Computed values

We ran DFT-PBE on half-Heusler TiPtSn (F-43m) (+1.5% biaxial strain in the (001) plane) and found that its volume is 20.4 Å³/atom. In experiments on unstrained TiPtSn (F-43m), the volume is 19.48 Å³/atom (diffraction).
We ran WC on orthorhombic B$_{2}$FeNi (Amm2, orthorhombic) (sheared by +0.75% between the [001] and [010] axes) and found that its density of states within about 0.2 eV of the Fermi level is 0.448 states/eV per atom, its mean Fermi velocity is 3.058 10⁵ m/s, its spin polarisation near the Fermi level is 6.60 % and its largest spin moment on one atom is 0.948 μB.
When Na2Hg (I4/mcm) is calculated with DFT (LDA) (remark: without LO-TO splitting), the highest zone-center phonon frequency is 205 cm-1.
We ran DFT-PBE on trigonal F$_{3}$LiNa$_{2}$ (P$\bar{3}$m1, trigonal) and found that its volume is 11.4 Å³/atom.